Computed values

Within r²SCAN, Rb3TeF8 in I-42m, #121 is found to have an average volume per atom of 18 Å³ per atom.
Within r²SCAN, Hf4ScSe8 in R-3m, #166 is found to have an average volume per atom of 24 Å³ per atom.
C10H8N6Se2Zn in C2/c, #15 was studied in r2SCAN+rVV10, where its average volume per atom equals 13 Å³ per atom.
Ru5Sc6Ge in Immm, #71 was studied in r²SCAN, where its average volume per atom equals 17 Å³ per atom.
In the lab, C5H2N4 (Pca21) shows a volume of 12.49 Å³/atom (295 K, diffraction). C5H2N4 in Pca2_1, #29 was studied in r2SCAN+rVV10, where its average volume per atom equals 12 Å³ per atom.
Al2CuRh4Fe in P4/mmm, #123 was studied in r²SCAN, where its average volume per atom equals 13 Å³ per atom.
Within r²SCAN, RbPTeO5 in P-1, #2 is found to have an average volume per atom of 17 Å³ per atom.
Zr8O3N2 in C2/m, #12 was studied in r²SCAN, where its average volume per atom equals 15 Å³ per atom.
Within r²SCAN, Al4Ag in I4/mmm, #139 is found to have an average volume per atom of 16 Å³ per atom.
In the lab, C2H10GaN (C2/c) shows a volume of 9.79 Å³/atom (150 K, diffraction). Within r2SCAN+rVV10, C2H10GaN in C2/c, #15 is found to have an average volume per atom of 9 Å³ per atom.
Within r²SCAN, La2AgInS5 in Cmc21 is found to have an average volume per atom of 23 Å³ per atom.
double perovskite UCaSr2O6 was studied in r²SCAN, where its average volume per atom equals 15 Å³ per atom.
Pd14CrZr in P4/mmm, #123 was studied in r²SCAN, where its average volume per atom equals 15 Å³ per atom.
Within r²SCAN, GaNiSc in C2/m, #12 is found to have an average volume per atom of 16 Å³ per atom.
Al10Mn2La in Cmcm, #63 was studied in r²SCAN, where its average volume per atom equals 17 Å³ per atom.
Os3NiRb2O12 in C2, #5 was studied in r²SCAN, where its average volume per atom equals 14 Å³ per atom.
Within r²SCAN, Ni8PtSi4B2 in I-42m is found to have an average volume per atom of 10 Å³ per atom.
Within r2SCAN+rVV10, C10H18N4O4S3 in P-1 is found to have an average volume per atom of 10 Å³ per atom.
PuThK2Te4 in P2/m, #10 was studied in r2SCAN+rVV10, where its average volume per atom equals 37 Å³ per atom.
Within r2SCAN+U, Ni2Rh3O8 in C2/m is found to have an average volume per atom of 11 Å³ per atom.
SnRuMg in P4/nmm, #129 was studied in r²SCAN, where its average volume per atom equals 20 Å³ per atom.
Within r²SCAN, YK2RbF6 in P2_1/c, #14 is found to have an average volume per atom of 20 Å³ per atom.
Mg2FeCo3 in R-3m was studied in r²SCAN, where its average volume per atom equals 14 Å³ per atom.
Mg2Rb2SeS2 in C2/m, #12 was studied in r2SCAN+rVV10, where its average volume per atom equals 28 Å³ per atom.
ZnPt3Y4 in Imm2, #44 was studied in r²SCAN, where its average volume per atom equals 23 Å³ per atom.
AuTi3CN in P-3m1, #164 was studied in r²SCAN, where its average volume per atom equals 12 Å³ per atom.
When C5H5Cl2N3 (Iba2) is measured, the volume is 11.09 Å³/atom (103 K, diffraction). Within r2SCAN+rVV10, C5H5Cl2N3 in Iba2 is found to have an average volume per atom of 11 Å³ per atom.
Sn2UK3S6 in C2/m, #12 was studied in r2SCAN+rVV10, where its average volume per atom equals 27 Å³ per atom.
Experiment gives Co3TeO6 (C2/c) a volume of 11.28 Å³/atom (292 K, diffraction). Within r2SCAN+U, Co3TeO6 in R3, #146 is found to have an average volume per atom of 11 Å³ per atom.
Within r²SCAN, Zn3AgNi2 in P4/mmm, #123 is found to have an average volume per atom of 13 Å³ per atom.
As measured, C6H12N2O5 (C2/c) has a volume of 8.88 Å³/atom (294 K, diffraction). Within r2SCAN+rVV10, C6H12N2O5 in C2/c, #15 is found to have an average volume per atom of 8 Å³ per atom.
InAuZr2 in I4/mmm, #139 was studied in r²SCAN, where its average volume per atom equals 21 Å³ per atom.